SevenNet-0 (machine-learned potential) predicts that rhombohedral BiFeO₃ (biaxially strained by -1.5% in the (0001) plane) has an atomic volume of 12.6 Å³ per atom. Experiment gives unstrained BiFeO3 (R3c) a volume of 12.46 Å³/atom (298 K, diffraction).

rigid-ion Morse (force field) gives Zr₂GeSiO₈ (space group Cmmm, no. 65) an atomic volume of 10.8 Å³ per atom.

PET-OMat-S (machine-learned potential) gives GaAlO₃ (space group R3, no. 146) (biaxially strained by +1.5% in the (0001) plane) an atomic volume of 10.0 Å³ per atom.

AM05 gives rock-salt InN (space group Fm-3m) an atomic volume of 12.8 Å³ per atom. Measurements on InN (P63mc) find a volume of 15.39 Å³/atom (diffraction).

r²SCAN predicts that In₃PAs₂ (space group C2, no. 5) (C2 ordered phase, 56% dissimilar pairs) has an atomic volume of 27.5 Å³ per atom.

GGA-PBEsol predicts that YHo3N4 (space group Pm-3m) has an atomic volume of 14.0 Å³ per atom.

PET-MAD-S 1.6+D3(BJ) (machine-learned potential) gives KYF₄ (space group R3̄m, no. 166) an atomic volume of 15.7 Å³ per atom. As measured, KYF4 (P32) has a volume of 15.83 Å³/atom (293 K, diffraction).

GGA-PBE gives L11 CoPt an atomic volume of 13.6 Å³ per atom. As measured, CoPt (P4/mmm) has a volume of 13.34 Å³/atom (diffraction).

PET-OMat-S (machine-learned potential) gives AuPdSi2 (space group Cmcm) (remark: doubtful: it relaxed to a cell whose proportions differ from the given one's by over 8%) an atomic volume of 16.4 Å³ per atom.

GGA-PBEsol gives defect chalcopyrite CdAl₂S₄ (biaxially strained by +1.2% in the (110) plane) an atomic volume of 22.5 Å³ per atom. In experiments on unstrained CdAl2S4 (I-4), the volume is 22.82 Å³/atom (diffraction).

SevenNet-l3i5 (machine-learned potential) gives monoclinic In₂Ge₂O₇ (7.5 GPa) an atomic volume of 12.8 Å³ per atom. In the lab, In2Ge2O7 (C2/m) at ambient pressure shows a volume of 12.54 Å³/atom (diffraction).

GGA-PBEsol predicts that Ga₃Al₃N₅P (space group Cm, no. 8) (biaxially strained by +3% in the (001) plane) has an atomic volume of 12.7 Å³ per atom.

SevenNet-0+D3(BJ) (machine-learned potential) predicts that InP (ε_[110] = -1%, uniaxial) has an atomic volume of 25.4 Å³ per atom. When unstrained InP (F-43m) is measured, the volume is 25.03 Å³/atom (diffraction).

r²SCAN gives Mg₂ZnO₃ (space group P3m1, no. 156) (biaxially strained by -1.6% in the (0001) plane) an atomic volume of 11.6 Å³ per atom.

PET-OMat-S (machine-learned potential) predicts that Ga₃AlP₂Sb₂ (space group I2₁2₁2₁, no. 24) has an atomic volume of 25.2 Å³ per atom.

GGA-PBE gives PbSnTe₂ (space group R3̄m, no. 166) an atomic volume of 34.1 Å³ per atom.

MACE-MPA-0 (machine-learned potential) gives RbH₂PO₃Te (space group Cm, no. 8) an atomic volume of 19.1 Å³ per atom.

rev-vdW-DF2 gives Ge3C2 (space group Imm2) (at 8 GPa) an atomic volume of 13.2 Å³ per atom.

MACE-MPA-0 (machine-learned potential) gives Ti₂Nb₃N₅ (space group P6̄m2, no. 187) (biaxially strained by +1.6% in the (0001) plane) an atomic volume of 10.7 Å³ per atom.

GGA-PBE gives AgHgAsS3 (space group Cc) (+0.8% biaxial strain in the (010) plane) an atomic volume of 23.9 Å³ per atom. In experiments on unstrained AgHgAsS3 (Cc), the volume is 21.86 Å³/atom (diffraction).

GGA-PBEsol gives LaGaAs (space group I4̄m2, no. 119) (biaxially strained by -2% in the (100) plane) an atomic volume of 22.6 Å³ per atom.

MACE-MPA-0 (machine-learned potential) gives RhNi₂Cu (space group Cmmm, no. 65) an atomic volume of 12.2 Å³ per atom.

AM05 gives Ti₂HgN₂ (space group P4mm, no. 99) (5 GPa) an atomic volume of 15.0 Å³ per atom.

r²SCAN predicts that Y₂In₃AlN₆ (space group Cm, no. 8) has an atomic volume of 12.9 Å³ per atom.

SevenNet-0 (machine-learned potential) predicts that HfNiSi (space group F-43m) (-3% biaxial strain in the (001) plane) has an atomic volume of 15.8 Å³ per atom.

PET-OMat-S (machine-learned potential) gives Co₂PtSi₆ (space group Immm, no. 71) an atomic volume of 13.9 Å³ per atom.

PBE+D3(BJ) predicts that NbMoSe₃S (space group P3m1, no. 156) (biaxially strained by +3% in the (0001) plane) has an atomic volume of 20.8 Å³ per atom.

GGA-PBEsol gives Ga₂Al₂GeO₈ (space group C2/m, no. 12) an atomic volume of 10.3 Å³ per atom.

r²SCAN predicts that β-brass (CuZn) has an atomic volume of 12.5 Å³ per atom. As measured, it has a volume of 12.77 Å³/atom (diffraction).

PET-OMAD-S (machine-learned potential) gives TiIrCo₂Si₄ (space group Pm, no. 6) (16 GPa) an atomic volume of 11.4 Å³ per atom.

PBE+D3(BJ) predicts that Hg₂AsBr (space group P3m1, no. 156) has an atomic volume of 27.9 Å³ per atom.

PBE+D3(BJ) gives Hf2ZrS6 (space group C2/m) (+0.5% biaxial strain in the (001) plane) an atomic volume of 21.8 Å³ per atom.